At the r2SCAN+rVV10 level, K5LiBr6 [C2/m] shows a conduction-band effective mass of 0.39 m₀.

At the r2SCAN+U level, Sr3LaCr2O8 (strontium lanthanum chromium oxide) [#38] shows an electron effective mass along b of 1.5 m₀ and an electron mass parallel to the a-axis of 1.5 m₀.

According to r²SCAN, B2 RuZr [#221] has an average volume per atom of 17.3 Å³ per atom. In experiments on it, the volume is 17.21 Å³/atom (diffraction).

According to r²SCAN, intermetallic ScTiCoIr [#216] has an unscreened free-electron (Drude) plasma energy of 3.32 eV, a lowest plasmon energy ħω_pl of 14.50 eV, a solar absorptance αs (opaque) of 48 %, a T_vis of a 10 nm film of 17 % and an absorptive part ε2 of the interband dielectric function averaged from 800 to 2500 nm of 24.